* GaRhF6 (space group #148): r2SCAN0 calculated Eg (direct) 5.41 eV, mass per unit volume 5.17 g/cc, formation energy with respect to competing phases 12 meV atom⁻¹
* ZnSnAsP (space group #9): HSE06 calculated Eg (direct) 1.14 eV, calculated energy gap including spin-orbit interaction 1.09 eV
* Mg6Ge2Si (space group #71): HSE06 calculated Eg (direct) 0.79 eV, calculated energy gap including spin-orbit interaction 0.47 eV
* KH2PO4 (space group #2): HSE06 calculated Eg (direct) 7.26 eV; vs lab value: KH2PO4 (tetragonal paraelectric, I-42d): band gap 7.6 eV
* ZnRh2O4 (space group #227): HSE06 calculated Eg (direct) 2.92 eV, mass per unit volume 7.26 g/cc, formation energy with respect to competing phases -84 meV atom⁻¹; vs lab value: band gap 2.2 eV (spinel, approximate value)
* Zn2Si2AsP3 (space group #5): HSE06 calculated Eg (direct) 1.87 eV
* Mg(BF4)F (space group C2/c): HSE06 calculated Eg (direct) 9.99 eV
* Cu2InGaTe4 (space group #82): HSE06+D3 calculated Eg (direct) 1.42 eV, calculated energy gap including spin-orbit interaction 1.16 eV, mass per unit volume 6.18 g/cc, formation energy with respect to competing phases 4 meV atom⁻¹; vs lab value: Cu2InGaTe4 (alloy, I-42d): band gap 1.27 eV (film, optical absorption)
* BaSrHfZrO6 (space group #216): HSE06 calculated Eg (direct) 5.00 eV
* LiBiGe3Te5 (space group R3m): HSE06 calculated Eg (direct) 1.22 eV, calculated energy gap including spin-orbit interaction 0.27 eV
* cryolite-type Na3CuF6 (space group #14): HSE06 calculated Eg (direct) 4.47 eV
* Gd10S19 (space group #86): HSE06 calculated Eg (direct) 1.24 eV